crystal  space group  system  method  result  observed
Pd2Be17  P-6m2  (10-12) surface  r²SCAN  surface formation energy 1.91 J/m²  -
Na6MgBr8  Fm-3m  -  a fit to the RPA's screening (on r2SCAN's bands)  screening parameter μ 1.17 Å⁻¹  -
Sb2S3  R-3m  -  HSE06  theoretical direct gap Eg^dir 0.69 eV; theoretical energy gap including spin-orbit interaction 0.58 eV  Sb2S3 (Pnma): smallest direct gap 1.72 eV (single crystal, optical absorption); Sb2S3 (orthorhombic, Pnma): band gap 1.7 eV (300 K)
PmPd2In  Fm-3m  -  r²SCAN  atomic volume 20.1 Å³/atom  -
Sc2PSe  P4/mmm  -  r²SCAN  mass density 4.26 g/cm^3; E_compound − E_competing phases 61 meV/atom; cohesive energy of the solid 5.29 eV per atom; N(EF) 0.36 per eV per atom  -
LiAlWMo2O8  Cmc21  -  HSE06  theoretical energy gap 2.63 eV  -
Ag3Ru4Te8SBr  P21  -  r2SCAN+rVV10  ΔEf -0.31 eV per atom  -
MgRu2RhIr2  P4mm  -  r²SCAN  ΔEf -0.07 eV per atom  -
W3RuP4  Pm  -  r²SCAN  total magnetic moment per atom 0.00 μB/atom  -
KMo2O4  P-1  temperature: 300  r²SCAN  κL along the highest-κ direction at room temperature (r2SCAN, BTE) 9.10 W m-1 K-1; average LTC at room temperature excluding isotope scattering, from r2SCAN Boltzmann transport calculations 6.72 W m-1 K-1; four-phonon contribution to the total scattering rate of heat-carrying phonons at room temperature (BTE, r2SCAN) 5.2 %; Λ at κ_cum/κL = 0.5 (r2SCAN phonon BTE, 300 K) 20.6 nm; BTE-calculated LTC along the a axis at room temperature using r2SCAN 9.09 W m-1 K-1; κ_lat,b (300 K, BTE, r2SCAN) 8.25 W m-1 K-1  -
Li2NiHfO4  P2/c  temperature: 300  Boltzmann equation in PET-OMat, on a structure that the potential relaxed and DFT didn't  mean relative phonon linewidth at room temperature (BTE, machine-learning potential) 8.65 %  -
La2YCu2O4Se2  I4/mmm  -  r²SCAN  ρ × λ 39.7 10⁻¹⁶ Ω m²; ρ × λ (best axis) 28.6 10⁻¹⁶ Ω m²; resistivity × electron MFP, worst axis 179.7 10⁻¹⁶ Ω m²; transport spin polarisation Pt (negative for minority spin) 0.00 %  -
Nb8V2Tc4O7  P4/mmm  -  r²SCAN  total magnetic moment per atom 0.00 μB/atom  -
K7CaSc(CN2)6  R3m  -  HSE06  theoretical energy gap 4.46 eV  -
weberite-type Y3TaO7  C2221  -  HSE06  a-axis lattice thermal conductivity at room temperature (BTE, HSE06) 2.46 W m-1 K-1; bb component of the lattice thermal conductivity tensor at room temperature (BTE with HSE06 force constants) 2.59 W m-1 K-1; κL along c at room temperature (HSE06, phonon BTE) 3.60 W m-1 K-1; Λ at κ_cum/κL = 0.5 (HSE06 phonon BTE, 300 K) 23.2 nm; directionally averaged lattice thermal conductivity κL of the isotopically pure crystal at room temperature from the HSE06 phonon BTE 2.88 W m-1 K-1; relative contribution of four-phonon processes to the scattering of heat-carrying modes at room temperature, from the Boltzmann transport equation with HSE06 13.3 %  -
Zr2Nb  P-3m1  -  r²SCAN  incompressibility 109 GPa  -
Na3SbTe3  P213  -  r2SCAN+rVV10  atomic volume 30.9 Å³/atom  -
MoSeS  P-3m1  -  r2SCAN+rVV10  atomic volume 19.5 Å³/atom  -
CaGa2O4  P212121  -  PBEsol  atomic volume 11.5 Å³/atom  CaGa2O4 (P21/c): volume 13.29 Å³/atom (diffraction)
Ba3AlSb3  Cmce  -  Boltzmann equation in r2SCAN+rVV10  ratio of coherence conductivity κc to total lattice thermal conductivity κL at room temperature (BTE with the r2SCAN functional) 11.34 %; max/min LTC anisotropy at room temperature (DFT-r2SCAN + BTE) 1.19; κ_lat along the lowest-conductivity axis (T = 300 K, BTE, r²SCAN) 1.05 W m-1 K-1; average phonon linewidth-to-frequency ratio at room temperature from the Boltzmann transport equation with r2SCAN 1.39 %; Tr(κL)/3 at room temperature from DFT (r2SCAN) and the Boltzmann transport equation 1.18 W m-1 K-1; average lattice thermal conductivity at room temperature for a grain size of 20 nm (r2SCAN+rVV10) 0.600 W m-1 K-1  -
wurtzite CdS  P63mc  -  r2SCAN+rVV10  atomic volume 25.0 Å³/atom  volume 25.12 Å³/atom (diffraction)
HP-Bi2O3  P31c  -  r2SCAN+rVV10  maximum acousto-optical figure of merit n⁶p²/(ρv³) for longitudinal sound waves 48.70 10⁻¹⁵ s³/kg; maximum Brillouin figure of merit n⁷p²/(ρv) 898.3 10⁻⁹ m² s/kg; orientation-averaged dn/dp 29.21 10⁻³ per GPa; largest stress-optical coefficient 8.28 per TPa  -
MoAlGe  P3212  -  r²SCAN  G 121 GPa; Young's modulus 295 GPa  -
CsCu2VTe4  C2  -  r2SCAN+rVV10  incompressibility 22 GPa  -